First-principles data

Within DFT (PBEsol), a (11-20)-oriented hcp Cu surface (#194) (5.1 Å thick layer) is found to have a calculated E_g of 0.00 eV. Measurements on bulk Cu (Fm-3m) find a band gap of 0 eV (a metal, no gap).